DFT results

[hybrid DFT (HSE06)] tetragonal HgZnGeSe4 [I-4, tetragonal]: calculated least direct gap = 1.59 eV
[r2SCAN+rVV10] monoclinic Ba2AcN2Cl [Cm, monoclinic], no spin: calculated least direct gap = 0.99 eV
[hybrid DFT (HSE06)] spinel Sn3N4: calculated least direct gap = 1.77 eV, density = 7.51 g/cm³, energy above competing phases = 236 meV/atom [observed: band gap = 1.55 eV (γ, spinel), density = 7.42 g/cm³ (γ, spinel)]
[hybrid DFT (HSE06)] rhombohedral Li4BaP2 [R-3m, rhombohedral]: calculated least direct gap = 2.00 eV
[r2SCAN+rVV10] Cs2AlBS4 [Fddd]: calculated least direct gap = 3.88 eV
[hybrid DFT (HSE06)] tetragonal Cu2ZnI4 [I-42m, tetragonal]: calculated least direct gap = 3.11 eV [observed: Cu2ZnI4 (I-42m): band gap = 3.1 eV (film, optical absorption)]
[r2SCAN+rVV10] orthorhombic K4S3Cl2 [Cmc2_1, orthorhombic]: calculated least direct gap = 1.84 eV
[hybrid DFT (HSE06)] rhombohedral BaSn2P2 [R-3m, rhombohedral]: calculated least direct gap = 0.19 eV
[hybrid DFT (HSE06)] zinc-blende AlAs [F-43m, cubic]: calculated least direct gap = 2.87 eV [observed: smallest direct gap = 3.13 eV (Γ point)]
[HSE06+D3] orthorhombic YSBr [Pmmn, orthorhombic]: calculated least direct gap = 3.79 eV, density = 3.98 g/cm³, energy above competing phases = 20 meV/atom [observed: density = 3.79 g/cm³ (FeOCl type, X-ray density)]
[hybrid DFT (HSE06)] cubic NaCu3TiSe4 [P-43m, cubic]: calculated least direct gap = 2.80 eV, density = 4.65 g/cm³, energy above competing phases = -20 meV/atom
[hybrid DFT (HSE06)] AgCd2InSe4 [Pmn21]: calculated least direct gap = 1.29 eV
[hybrid DFT (HSE06)] tetragonal Li4UO5 [I4/m, tetragonal]: calculated least direct gap = 4.11 eV
[hybrid DFT (HSE06)] rhombohedral Sr2NBr [R-3m, rhombohedral]: calculated least direct gap = 2.91 eV
[hybrid DFT (HSE06)] monoclinic Bi3IBr [C2/m, monoclinic]: calculated least direct gap = 0.95 eV
[hybrid DFT (HSE06)] trigonal AgBiP2S6 [P312, trigonal]: calculated least direct gap = 2.75 eV, density = 3.49 g/cm³, energy above competing phases = -12 meV/atom [observed: AgBiP2S6 (P-1): band gap = 1.7 eV (powder, 295 K, diffuse reflectance)]
[hybrid DFT (HSE06)] rhombohedral Ca3PN [R-3c, rhombohedral]: calculated least direct gap = 1.90 eV
[hybrid DFT (HSE06)] rhombohedral Li4CuCl5 [R3m, rhombohedral]: calculated least direct gap = 3.77 eV
[hybrid DFT (HSE06)] Na2AlBS4 [C2]: calculated least direct gap = 4.86 eV
[hybrid DFT (HSE06)] cubic Sr3SnS4 [Pm-3m, cubic]: calculated least direct gap = 0.86 eV
[hybrid DFT (HSE06)] InGaCl4 [Pnna]: calculated least direct gap = 4.09 eV
[hybrid DFT (HSE06)] monoclinic Na2CO3 [C2/c, monoclinic]: calculated least direct gap = 6.12 eV
[HSE06+D3] orthorhombic ordered Ta0.5Nb0.5O2Br [Amm2, orthorhombic]: calculated least direct gap = 2.13 eV, density = 6.21 g/cm³
[hybrid DFT (HSE06)] MnAl2Te4 [I-4]: calculated least direct gap = 2.64 eV